Al3 In1 Ti2 (space group No. 65) by r2SCAN => electron-phonon coupling strength λ 0.195, electron mean free path at 300 K 12.78 nm
Cd1 Li1 Rb1 S2 (space group No. 119) by M06-SX => theoretical bandgap 3.17 eV
TiZrC2 (space group R-3m) by r2SCAN => atomic volume 11.6 Å3/atom
La2 P1 Te1 (space group No. 166) by PBEsol => θ$_D$ from the mean sound velocity 265.5 K
Rh4Sn3Pb5 (space group P-43m), +2.4% uniaxial strain along [110] by r2SCAN (remark: without LO-TO splitting) => highest optical phonon frequency at Γ 155 cm-1
Hf1 Pt2 (space group No. 139) by PBEsol => direction-averaged ρλ 12.18 10⁻¹⁶ Ω m², basal-plane ρλ 11.60 10⁻¹⁶ Ω m², ρλ product along [001] 13.56 10⁻¹⁶ Ω m², Voigt-Reuss-Hill Poisson ratio ν$_{VRH}$ 0.401
La2RhAuC (space group P4/mmm) by r2SCAN => atomic volume 22.2 Å3/atom
In1 Nb1 O4 (space group No. 216) by HSE06 (remark: without LO-TO splitting) => highest optical phonon frequency at Γ 1009 cm-1; vs observed: In1 Nb1 O4 (P2/c): highest zone-centre phonon = 817 cm⁻¹ (powder, Raman spectroscopy)